HSE06 hybrid DFT run on double perovskite Ba2MgMoO6 finished: calculated band gap = 3.46 eV; vs experimental value: band gap = 2.7 eV (powder, diffuse reflectance)
DFT (PBE) run on BaCr2O4 (Fd-3m, no. 227) finished: calculated band gap = 1.24 eV
r2SCAN meta-GGA run on Eu4Cr2N5H3 (Pmmm, no. 47) finished: calculated band gap = 0.00 eV
r2SCAN meta-GGA run on GdFePO (P4/nmm) finished: calculated band gap = 0.00 eV
r2SCAN meta-GGA run on orthorhombic MnFeP finished: calculated band gap = 0.00 eV
HSE06 hybrid DFT run on Lu3O4I (R-3m) finished: calculated band gap = 3.46 eV
HSE06 hybrid DFT run on lead pyrosulfate (PbS2O7) (C2/c, no. 15) finished: calculated band gap = 5.84 eV
HSEsol run on SrIF (P4/nmm) finished: calculated band gap = 5.46 eV
r2SCAN+D4 run on Pt2AlIBr6 (P-1, no. 2) finished: calculated band gap = 1.19 eV
HSE06 hybrid DFT run on Rb2TlNbSe4 (I-42m, no. 121) finished: calculated band gap = 2.48 eV
r2SCAN meta-GGA run on Ra2GaNbO6 (Fm-3m, no. 225) finished: calculated band gap = 3.70 eV
HSE06 hybrid DFT run on WBO4 (I41/amd) finished: calculated band gap = 1.89 eV